Computed values

ScHf4MoTc2O (space group P4/mmm), spin-orbit: if heavy by Eliashberg theory (on r2SCAN's linear response, with PBEsol's spin-orbit correction) → superconducting temperature by isotropic Eliashberg theory in r2SCAN, with any correction for spin-orbit coupling 4.2 K, superconducting temperature by anisotropic Eliashberg theory in r2SCAN, with any correction for spin-orbit coupling 4.9 K, electron-phonon coupling λ 0.68, logarithmic mean energy of the phonons that couple 15.7 meV, Sommerfeld coefficient γ in r2SCAN, with any correction for spin-orbit coupling 26.57 mJ/(mol K²), London penetration depth without defects in r2SCAN, with any correction for spin-orbit coupling 59 nm
Sc4ZrP5 (space group P63/mmc), spin-orbit: if heavy by isotropic Eliashberg theory in r2SCAN → superconducting temperature by isotropic Eliashberg theory in r2SCAN, with any correction for spin-orbit coupling 8.0 K
Ti$_2$NbC$_3$ (space group P-3m1), spin-orbit: if heavy by isotropic Eliashberg theory in r2SCAN → superconducting temperature by isotropic Eliashberg theory in r2SCAN, with any correction for spin-orbit coupling 3.2 K
Nb$_5$BeSi$_2$ (space group I4/mcm), spin-orbit: if heavy by isotropic Eliashberg theory in r2SCAN → superconducting temperature by isotropic Eliashberg theory in r2SCAN, with any correction for spin-orbit coupling 7.7 K
V$_2$RuSi (space group Ama2), spin-orbit: if heavy by isotropic Eliashberg theory in r2SCAN → superconducting temperature by isotropic Eliashberg theory in r2SCAN, with any correction for spin-orbit coupling 0.4 K
NbBe$_2$C$_2$ (space group P6$_3$/mmc), spin-orbit: if heavy by isotropic Eliashberg theory in r2SCAN → superconducting temperature by isotropic Eliashberg theory in r2SCAN, with any correction for spin-orbit coupling 26.1 K
rock-salt vanadium(IV) carbide (space group Fm-3m), spin-orbit: if heavy by isotropic Eliashberg theory in r2SCAN → superconducting temperature by isotropic Eliashberg theory in r2SCAN, with any correction for spin-orbit coupling 18.1 K
pyrite-type copper ditelluride, spin-orbit: if heavy by Eliashberg theory (on r2SCAN's linear response, with PBEsol's spin-orbit correction) (remark: relaxed again to a volume 9% larger than its try's) → superconducting temperature by isotropic Eliashberg theory in r2SCAN, with any correction for spin-orbit coupling 1.2 K, superconducting temperature by anisotropic Eliashberg theory in r2SCAN, with any correction for spin-orbit coupling 1.4 K, electron-phonon coupling λ in r2SCAN, with any correction for spin-orbit coupling 0.57, Sommerfeld coefficient γ in r2SCAN, with any correction for spin-orbit coupling 5.75 mJ/(mol K²)
V$_6$CoGa (space group Pm-3), spin-orbit: if heavy by isotropic Eliashberg theory in r2SCAN → superconducting temperature by isotropic Eliashberg theory in r2SCAN, with any correction for spin-orbit coupling 20.6 K
GaAl$_4$B$_6$ (space group R-3m), spin-orbit: if heavy by isotropic Eliashberg theory in r2SCAN → superconducting temperature by isotropic Eliashberg theory in r2SCAN, with any correction for spin-orbit coupling 7.4 K
PdPb (space group Pnma), spin-orbit: if heavy by Eliashberg theory (on r2SCAN's linear response, with PBEsol's spin-orbit correction) → superconducting temperature by isotropic Eliashberg theory in r2SCAN, with any correction for spin-orbit coupling 0.4 K, superconducting temperature by anisotropic Eliashberg theory in r2SCAN, with any correction for spin-orbit coupling 0.4 K, electron-phonon coupling λ in r2SCAN, with any correction for spin-orbit coupling 0.48, logarithmic mean energy of the phonons that couple in r2SCAN, with any correction for spin-orbit coupling 6.7 meV, Sommerfeld coefficient γ in r2SCAN, with any correction for spin-orbit coupling 2.48 mJ/(mol K²), London penetration depth without defects in r2SCAN, with any correction for spin-orbit coupling 54 nm
Sr$_2$AgO$_3$ (space group Immm), spin-orbit: if heavy by isotropic Eliashberg theory in r2SCAN → superconducting temperature by isotropic Eliashberg theory in r2SCAN, with any correction for spin-orbit coupling 0.0 K
LiB (lithium monoboride) (space group R-3m), spin-orbit: if heavy by isotropic Eliashberg theory in r2SCAN → superconducting temperature by isotropic Eliashberg theory in r2SCAN, with any correction for spin-orbit coupling 7.5 K
TaNb$_2$Se (space group P4/nmm), spin-orbit: if heavy by Eliashberg theory (on r2SCAN's linear response, with PBEsol's spin-orbit correction) → superconducting temperature by isotropic Eliashberg theory in r2SCAN, with any correction for spin-orbit coupling 4.8 K, superconducting temperature by anisotropic Eliashberg theory in r2SCAN, with any correction for spin-orbit coupling 6.3 K, electron-phonon coupling λ in r2SCAN, with any correction for spin-orbit coupling 0.78, logarithmic mean energy of the phonons that couple in r2SCAN, with any correction for spin-orbit coupling 12.7 meV, Sommerfeld coefficient γ in r2SCAN, with any correction for spin-orbit coupling 12.63 mJ/(mol K²), London penetration depth without defects in r2SCAN, with any correction for spin-orbit coupling 73 nm
LiAl$_3$ (space group R-3m), spin-orbit: if heavy by isotropic Eliashberg theory in r2SCAN → superconducting temperature by isotropic Eliashberg theory in r2SCAN, with any correction for spin-orbit coupling 1.8 K
LiC$_5$ (space group C2/m), spin-orbit: if heavy by isotropic Eliashberg theory in r2SCAN → superconducting temperature by isotropic Eliashberg theory in r2SCAN, with any correction for spin-orbit coupling 1.2 K
Pd$_3$Pb$_2$S$_2$ (space group Pmmn), spin-orbit: if heavy by Eliashberg theory (on r2SCAN's linear response, with PBEsol's spin-orbit correction) → superconducting temperature by isotropic Eliashberg theory in r2SCAN, with any correction for spin-orbit coupling 0.0 K, superconducting temperature by anisotropic Eliashberg theory in r2SCAN, with any correction for spin-orbit coupling 0.0 K, electron-phonon coupling λ in r2SCAN, with any correction for spin-orbit coupling 0.27, logarithmic mean energy of the phonons that couple in r2SCAN, with any correction for spin-orbit coupling 8.6 meV, Sommerfeld coefficient γ in r2SCAN, with any correction for spin-orbit coupling 4.37 mJ/(mol K²), product of λ and the phonons' mean square energy 51 meV²
CaYIr$_4$ (space group F-43m), spin-orbit: if heavy by Eliashberg theory (on r2SCAN's linear response, with PBEsol's spin-orbit correction) → superconducting temperature by isotropic Eliashberg theory in r2SCAN, with any correction for spin-orbit coupling 9.9 K, superconducting temperature by anisotropic Eliashberg theory in r2SCAN, with any correction for spin-orbit coupling 10.3 K, electron-phonon coupling λ 1.21, logarithmic mean energy of the phonons that couple 10.5 meV, Sommerfeld coefficient γ in r2SCAN, with any correction for spin-orbit coupling 29.72 mJ/(mol K²), London penetration depth without defects in r2SCAN, with any correction for spin-orbit coupling 102 nm
TiNb$_4$O$_5$ (space group P4/mmm), spin-orbit: if heavy by isotropic Eliashberg theory in r2SCAN → superconducting temperature by isotropic Eliashberg theory in r2SCAN, with any correction for spin-orbit coupling 0.8 K
Al$_4$Ge$_2$SiBS$_4$ (space group P3m1), spin-orbit: if heavy by isotropic Eliashberg theory in r2SCAN → superconducting temperature by isotropic Eliashberg theory in r2SCAN, with any correction for spin-orbit coupling 0.0 K
Tc3N (space group P-3m1), spin-orbit: if heavy by isotropic Eliashberg theory in r2SCAN → superconducting temperature by isotropic Eliashberg theory in r2SCAN, with any correction for spin-orbit coupling 6.6 K
hexagonal Laves phase WBe$_2$, spin-orbit: if heavy by Eliashberg theory (on r2SCAN's linear response, with PBEsol's spin-orbit correction) → superconducting temperature by isotropic Eliashberg theory in r2SCAN, with any correction for spin-orbit coupling 2.2 K, superconducting temperature by anisotropic Eliashberg theory in r2SCAN, with any correction for spin-orbit coupling 2.2 K, electron-phonon coupling λ 0.49, logarithmic mean energy of the phonons that couple 36.7 meV, Sommerfeld coefficient γ in r2SCAN, with any correction for spin-orbit coupling 4.21 mJ/(mol K²), London penetration depth without defects in r2SCAN, with any correction for spin-orbit coupling 87 nm [expt.: electron–phonon coupling constant = 0.44 (polycrystal, by McMillan's formula, McMillan formula with Tc = 1.05 K)]
Nb$_3$W (space group Fm-3m), spin-orbit: if heavy by Eliashberg theory (on r2SCAN's linear response, with PBEsol's spin-orbit correction) → superconducting temperature by isotropic Eliashberg theory in r2SCAN, with any correction for spin-orbit coupling 5.5 K, superconducting temperature by anisotropic Eliashberg theory in r2SCAN, with any correction for spin-orbit coupling 5.7 K, electron-phonon coupling λ in r2SCAN, with any correction for spin-orbit coupling 0.78, logarithmic mean energy of the phonons that couple in r2SCAN, with any correction for spin-orbit coupling 14.6 meV, Sommerfeld coefficient γ in r2SCAN, with any correction for spin-orbit coupling 17.49 mJ/(mol K²), London penetration depth without defects in r2SCAN, with any correction for spin-orbit coupling 31 nm
LiMgCoB$_6$ (space group Pmma), spin-orbit: if heavy by isotropic Eliashberg theory in r2SCAN → superconducting temperature by isotropic Eliashberg theory in r2SCAN, with any correction for spin-orbit coupling 1.5 K
Ti$_2$Ta$_2$C$_3$Cl$_2$ (space group P-3m1), spin-orbit: if heavy by Eliashberg theory (on r2SCAN's linear response, with PBEsol's spin-orbit correction) → superconducting temperature by isotropic Eliashberg theory in r2SCAN, with any correction for spin-orbit coupling 7.2 K, superconducting temperature by anisotropic Eliashberg theory in r2SCAN, with any correction for spin-orbit coupling 7.8 K, electron-phonon coupling λ in r2SCAN, with any correction for spin-orbit coupling 0.75, logarithmic mean energy of the phonons that couple in r2SCAN, with any correction for spin-orbit coupling 22.0 meV, Sommerfeld coefficient γ in r2SCAN, with any correction for spin-orbit coupling 15.60 mJ/(mol K²), London penetration depth without defects in r2SCAN, with any correction for spin-orbit coupling 68 nm
LiPdGe (space group P6$_3$/mmc), spin-orbit: if heavy by isotropic Eliashberg theory in r2SCAN → superconducting temperature by isotropic Eliashberg theory in r2SCAN, with any correction for spin-orbit coupling 4.3 K
Sc3BC3 (space group Cmcm), spin-orbit: if heavy by isotropic Eliashberg theory in r2SCAN → superconducting temperature by isotropic Eliashberg theory in r2SCAN, with any correction for spin-orbit coupling 0.0 K
Be8BC3 (space group Pm-3m), spin-orbit: if heavy by isotropic Eliashberg theory in r2SCAN → superconducting temperature by isotropic Eliashberg theory in r2SCAN, with any correction for spin-orbit coupling 1.5 K
PS$_2$ (space group P-3m1), spin-orbit: if heavy by isotropic Eliashberg theory in r2SCAN → superconducting temperature by isotropic Eliashberg theory in r2SCAN, with any correction for spin-orbit coupling 11.2 K
NbAlB$_4$ (space group P6/mmm), spin-orbit: if heavy by isotropic Eliashberg theory in r2SCAN → superconducting temperature by isotropic Eliashberg theory in r2SCAN, with any correction for spin-orbit coupling 0.0 K
ordered Ga$_{0.25}$Al$_{0.75}$ (space group P6$_3$/mmc), spin-orbit: if heavy by isotropic Eliashberg theory in r2SCAN → superconducting temperature by isotropic Eliashberg theory in r2SCAN, with any correction for spin-orbit coupling 1.8 K
Cu$_7$Be$_6$ (space group R-3m), spin-orbit: if heavy by isotropic Eliashberg theory in r2SCAN → superconducting temperature by isotropic Eliashberg theory in r2SCAN, with any correction for spin-orbit coupling 0.5 K